## HfPdNiCu in Pmmm
PET-OMat-S (machine-learned potential) results
mean atomic volume: 14.6 Å^3/atom

## TaRhIrAl in Pmmm, orthorhombic
rMS-RPBEl results
mean atomic volume: 14.9 Å^3/atom

## SiO₂ in P6₃22, hexagonal
DFT-HSE06 results
mean atomic volume: 15.9 Å^3/atom
measured: SiO2 (P3221): volume = 12.56 Å³/atom (diffraction)

## ScAlN2 in Pmmn
DFT-r2SCAN results
mean atomic volume: 9.9 Å^3/atom

## 2H-NbS₂, +2.4% (0001) biaxial strain
HSE06+D3(BJ) results
mean atomic volume: 18.4 Å^3/atom

## CaIrO3-type MgGeO₃
r2SCAN+D3(BJ) results
mean atomic volume: 9.0 Å^3/atom
measured: MgGeO3 (C2/c): volume = 10.88 Å³/atom (293 K, diffraction)

## CsZn2GaSe4 in I222
optB86b-vdW+U results
mean atomic volume: 29.5 Å^3/atom

## AgZn₂AlSe₄ in I4̄2m, tetragonal
PET-MAD-S 1.6 (machine-learned potential) results
mean atomic volume: 23.6 Å^3/atom